Calculated properties

crystal  symmetry  case  method  remark  result  experimental value
PbAg6O5  I4mm  -  DFT-PBE  -  average volume per atom 16.6 Å^3/atom  -
IrHf3Si4  Pm  -  DFT-PBEsol  -  average volume per atom 15.9 Å^3/atom  -
ScGe2SbTe5  P3m1  -  DFT (LDA)  doubtful: the gap is so narrow that the bands may be inverted  directional harmonic mean hole mass ⟨1/m_h*⟩⁻¹ 0.071 m_e  -
α-cadmium sulphate  Pmn2_1  -3% uniaxial strain parallel to [001]  DFT-PBE  -  unit cell dimension a 6.668 angstrom; cell length b 4.860 angstrom; lattice parameter c 4.740 angstrom; density 4.506 g cm⁻³; avg. NN distance r_NN 1.621 angstrom; min. O–1NN distance 1.484 angstrom  CdSO4 (Pmn21): a = 6.558, b = 4.698, c = 4.719 Å (diffraction, on the paper's own axes); unstrained CdSO4 (Pmn21): density 4.691 g/cm³ (given as specific gravity)
SnTiGe2O8  Cmmm  -  SevenNet-0 (machine-learned potential)  -  lowest zone-center optical phonon frequency (negative if imaginary) 130.1 cm^-1  -
ordered Ga0.5Al0.5As  Cm  biaxially strained by -0.8% in the (100) plane  revPBE  -  computed bandgap energy 1.08 eV  -
ZnCdMg2Se4  P4/mmm  biaxially strained by -0.75% in the (110) plane  DFT-PBEsol  doubtful  density of states within about 0.2 eV of the Fermi energy 0.113 states/eV per atom  -
rubidium tetrabromopalladate  P4/mmm  in the K2PdBr4 lattice  DFT-PBEsol  -  avg. NN distance r_NN 2.700 angstrom; mean distance d_avg of the 8 nearest atoms from the Rb site 3.374 angstrom  -
BaLa3Cr4O12  Pm  -  DFT-r2SCAN  -  maximum spin magnetic moment on a single atom 2.720 μB  -
ordered GaSe0.5S0.5  -  two-dimensional (2D) nanosheet, -2% in-plane biaxial strain  DFT-r2SCAN  doubtful  ionisation energy 6.26 eV  -
Hg5CdSe6  P1  -  HSE06@PBE  -  computed bandgap energy 1.39 eV  -
TaMoSe2S2  -  sheet  DFT-r2SCAN  -  unit cell dimension a 3.342 angstrom; cell length b 5.784 angstrom; avg. NN distance r_NN 2.468 angstrom; thickness between the outermost atoms 3.414 angstrom  -
Sn2ZrHfSe8  -  two-dimensional (2D) nanosheet, uniaxial strain ε_yy = +2.4%, y in-plane and ⊥ shortest lattice vector  DFT-PBE  doubtful  vacuum work function 5.73 eV  -
Co3NiSi4  R3  +3% biaxial strain in the (0001) plane, other dimensions held  PET-OMat-S (machine-learned potential)  -  strain energy 27.99 meV per atom; mean in-plane stress (negative in compression) 12.58 GPa  -
NaLi5P2  P3m1  -2% biaxial strain in the (0001) plane  GW (G0W0 from PBE)  -  computed bandgap energy 1.60 eV  -
CuAu2Ge3  P-3m1  -  MACE-MPA-0 (machine-learned potential)  -  average volume per atom 18.9 Å^3/atom  -